Simulation summary

LiHSe (lithium hydrogen selenide) in #9 (+0.8% uniaxial deformation along [001]) was studied in HSE06, where its calculated smallest direct gap equals 3.856 eV, its energy relative to the unstrained cell equals 0.097 meV/atom and its uniaxial stress, positive in tension equals 0.208 GPa.

B$_5$PAsSb$_3$ in #160 (-1.5% biaxial strain parallel to (10$\bar{1}$0)) was studied in HSE06, where its lowest optical phonon at the zone centre (negative if imaginary) equals 74.03 cm⁻¹.

TiSe in P63/mmc was studied in optB86b-vdW, where its volume equals 17.0 Å³/atom. In experiments on TiSe (P63/mmc), the volume is 17.06 Å³/atom (diffraction).

Ge$_5$C$_3$ in #115 was studied in PBEsol, where its lowest optical phonon at the zone centre (negative if imaginary) equals -670.5 cm⁻¹.

Within MACE-MPA-0 (machine-learned potential), Mg$_4$Sb$_2$O in #139 is found to have a bulk modulus of 58 GPa.

Within r2SCAN, BaLi$_4$As$_2$ in #166 is found to have a volume of 20.7 Å³/atom.

Within HSE06, CdSn$_2$Se$_3$ in #164 is found to have a calculated band gap of 0.30 eV.

YBiO2S in P3m1 was studied in r²SCAN+rVV10, where its calculated smallest direct gap equals 3.209 eV.